DFT results

Crystal  Symmetry  Case  observed  Theory  Remark  Result
chalcopyrite InAgSe$_2$  I$\bar{4}$2d  (110) in-plane biaxial strain of +0.5%  unstrained InAgSe2 (I-42d): volume 27.00 Å³/atom (diffraction)  HSE06  -  V/N 28.4 Å^3/atom
Cd$_7$S$_3$Te$_4$  R3m  -  -  r2SCAN  -  V/N 30.9 Å^3/atom
InCoRe  I4mm  with the lattice vectors of MnCoIn  -  HISS  -  theoretical energy band gap 0.00 eV
CdLi$_2$GeTe$_4$  I$\bar{4}$2m  -  -  LDA  doubtful: it includes the strain energy of another functional's geometry  ΔH$_f$ -0.44 eV per atom
Cd$_6$ZnBa  P4/mmm  (110) in-plane biaxial strain of +2%, no out-of-plane cell relaxation  -  MS-B86bl  -  density of states N(E) averaged over approximately E$_F$ ± 0.2 eV 0.476 states/eV per atom
Sb$_3$Se$_2$S$_2$  C2/m  -  -  r2SCAN  -  density of states N(E) averaged over approximately E$_F$ ± 0.2 eV 0.296 states/eV per atom
WCoY$_2$O$_6$  R$\bar{3}$  spin polarisation off  -  r²SCAN-L  doubtful: it includes the strain energy of another functional's geometry  energy relative to the ferromagnetically initialized state 1023 meV per Co atom
C$_{10}$H$_{10}$Cl$_4$N$_2$Pt  C2/m  -  -  rVV10  -  lowest ω$_{opt}$(Γ) (< 0 if imaginary) 40.93 cm⁻¹
Al$_6$Ga$_2$N$_6$AsP  Cm  -  -  r2SCAN  -  V/N 12.9 Å^3/atom
SnCuHf  P6$_3$/mmc  -  -  PET-OMat-S (machine-learned potential)  -  lowest ω$_{opt}$(Γ) (< 0 if imaginary) -89.93 cm⁻¹
RuW$_{11}$  Immm  -  -  SOGGA  -  V/N 15.5 Å^3/atom
Mg$_2$STe  Cm  -  -  HSE06  -  relative energy vs. I$\bar{4}$2d ordering 40.93 meV/atom